Calculated properties

1. NiAuSn8 (#21), -1.5% uniaxial deformation along [010]: DFT (PBEsol) (remark: doubtful) strain energy Es 1.580 meV per atom
2. LiF2H (#166), (0001) in-plane biaxial strain of +2%, no out-of-plane cell relaxation: DFT (PBE) lowest zone-centre optic mode frequency (negative when imaginary) 145.8 cm^-1, average ε∞ 1.880, long-wavelength index of refraction (isotropic average) 1.371, extraordinary minus ordinary refractive index 0.098; vs expt.: unstrained LiF2H (R-3m): refractive index 1.408 (at 589 nm, greatest principal value)
3. Cu2CdHfO4 (#107): MS2 (remark: doubtful: it includes the strain energy of another functional's geometry) formation energy from the elements -1.25 eV per atom
4. LiInCl4, sheet: SevenNet-l3i5 (machine-learned potential) lowest zone-centre optic mode frequency (negative when imaginary) 87.46 cm^-1
5. ZnCdSn2O6 (#146): DFT (PBEsol) orientationally averaged effective hole mass (harmonic average) 2.643 m_0
6. ZrB2 (zirconium boride) (#191), cell parameters taken from AlB2: revPBE (remark: without LO-TO splitting) ω_max(Γ) 953 cm^-1
7. ordered W0.5Mo0.5Se2, nanosheet: DFT (PBEsol) electron affinity χ 3.71 eV
8. rocksalt strontium monoselenide, under an applied pressure of 2 GPa: HSE06@PBE calculated VBM–CBM gap 3.07 eV; vs expt.: SrSe (NaCl structure, Fm-3m) at ambient pressure: band gap 3.81 eV (2 K, indirect, X-Gamma)
9. PbSiCl6 (C2), +2.4% uniaxial strain along [100]: PBE+D3(BJ) first-shell Cl bond distance (max.) 2.250 Å, avg. transverse strain εT -0.738 %
10. ordered Hf0.4Ti0.6N (#71), biaxially strained by +3% in the (010) plane: PET-OMAD-S (machine-learned potential) cell volume per atom 10.7 Å^3/atom
11. Cs2PbF6 (Fm-3m): PET-MAD-S 1.6 (machine-learned potential) (remark: without LO-TO splitting) ω_max(Γ) 529 cm^-1
12. ordered Mg0.25Cd0.75 (#187): RPBE average DOS within approximately ±0.2 eV of the Fermi level 0.368 states/eV per atom, isotropic shear modulus μ (Hill approximation) 10.80 GPa, isotropic Young's modulus in the Voigt–Reuss–Hill (VRH) scheme 29.58 GPa, elastic modulus C11 47.69 GPa, elastic modulus C12 26.74 GPa, elastic modulus C13 33.67 GPa; vs expt.: Mg0.25Cd0.75 (P63/mmc): shear modulus 11 GPa (Voigt average from measured stiffnesses)
13. Zn7S4Se3 (#160), biaxially strained by +1.6% in the (0001) plane: MACE-MPA-0 (machine-learned potential) strain energy Es 4.406 meV per atom, half-trace of the in-plane stress tensor (compression negative) 1.978 GPa
14. CrRe2MoO12 (#99): DFT (PBEsol) ρ 5.655 g/cm3, mean nearest-neighbour distance 1.796 Å, unit-cell parameter a 5.242 Å, lattice parameter c 7.614 Å, ⟨d⟩ from the Cr site to its 6 NNs 1.854 Å
15. B1 lead sulphide, +1.5% uniaxial deformation along [001]: DFT-LDA (remark: without LO-TO splitting) ω_max(Γ) 89 cm^-1; vs expt.: unstrained PbS (Fm-3m): highest zone-centre phonon 65.04 cm⁻¹ (300 K, zone-centre TO phonon)
16. calcite-type iron(III) borate, -0.8% uniaxial deformation along [0001]: r2SCAN meta-GGA (remark: not the ground state) avg. transverse strain εT 0.169 %
17. LiAg (#221), cell parameters taken from ScAg: PET-OMat-S (machine-learned potential) isotropic shear modulus μ (Hill approximation) 5.55 GPa, isotropic Young's modulus in the Voigt–Reuss–Hill (VRH) scheme 14.39 GPa, elastic modulus C11 12.80 GPa, elastic modulus C12 11.24 GPa, elastic modulus C44 14.96 GPa, Voigt-Reuss-Hill Poisson ratio ν_VRH 0.296
18. wurtzite SiGe (P63mc), +3% biaxial strain in the (0001) plane: PET-OMAD-S (machine-learned potential) cell volume per atom 22.2 Å^3/atom
19. CdInGaO4 (#74), biaxially strained by -0.75% in the (100) plane: DFT (PBE) unit-cell parameter a 6.328 Å, b lattice parameter 6.450 Å, lattice parameter c 8.983 Å, ρ 6.539 g/cm3, mean nearest-neighbour distance 2.082 Å, shortest center-to-vertex distance in the Cd coordination polyhedron 2.189 Å
20. GeSSe, nanosheet, +1.5% equibiaxial in-plane strain: DFT-LDA (remark: doubtful: the gap is so narrow that the bands may be crossed or inverted) calculated VBM–CBM gap 0.13 eV
21. Ga5AlN6 (#8), biaxially strained by +1.2% in the (001) plane: PET-OMAD-S (machine-learned potential) strain energy Es 4.199 meV per atom, half-trace of the in-plane stress tensor (compression negative) 4.853 GPa
22. Hg6S5Se (P3m1): WC calculated VBM–CBM gap 0.00 eV
23. monoclinic hafnium dioxide (#14): HSE06 hybrid DFT calculated VBM–CBM gap 5.58 eV; vs expt.: band gap 6.0 eV (monoclinic, approximate)
24. ScGa2AlO6 (#146): DFT (PBEsol) (remark: doubtful) orientationally averaged effective hole mass (harmonic average) 1.892 m_0
25. Tb2Zn2MnO7 (#113): PBE+U unit-cell parameter a 7.635 Å, lattice parameter c 5.410 Å
26. CdSnSiGeO7 (P1), -1.2% uniaxial strain along [010]: r2SCAN meta-GGA first-shell O bond distance (max.) 1.764 Å, avg. transverse strain εT 0.444 %
27. ordered Sr0.5Ba0.5F2 (#123): PET-MAD-S 1.6 (machine-learned potential) (remark: without LO-TO splitting) ω_max(Γ) 339 cm^-1
28. InAlNSb (#156): r2SCAN meta-GGA cell volume per atom 21.6 Å^3/atom
29. Ho5Co2Hg2In2 (#55): DFT (PBE) unit-cell parameter a 7.859 Å, b lattice parameter 17.83 Å, lattice parameter c 3.572 Å
30. rutile-type ruthenium oxide, -0.5% uniaxial deformation along [001]: GFN1-xTB (tight binding) cell volume per atom 10.5 Å^3/atom; vs expt.: unstrained RuO2 (P42/mnm): volume 10.45 Å³/atom (diffraction)
31. orthorhombic lanthanum scandium oxide (#62), +1.5% uniaxial deformation along [100]: DFT (PBEsol) strain energy Es 1.688 meV per atom, axial stress under uniaxial loading (tensile positive) 2.790 GPa
32. NiSnH3 (Cmcm): PBE+D3(BJ) average DOS within approximately ±0.2 eV of the Fermi level 0.138 states/eV per atom